Calculated properties

- Al$_4$Ga$_4$Cu$_3$Pt (No. 215): DFT-r2SCAN photon-energy span of the hyperbolic band 0.00 eV, chroma in the L*a*b* color space 17, CIE L* 74, CIELAB a* 16, b* -6, lowest plasma energy ħω_p over all polarisations 7.31 eV
- TeO2 (Pbcn): DFT-HSE06 calculated minimum direct energy gap 3.75 eV, mass density 5.27 g/cm³, signed distance to the hull of all other phases (positive above) 5 meV/atom; vs expt.: TeO2 (alpha-TeO2 (paratellurite), P41212): smallest direct gap = 3.79 eV (powder, diffuse reflectance spectroscopy); TeO2 (tetragonal 422, P41212): density = 5990 kg/m³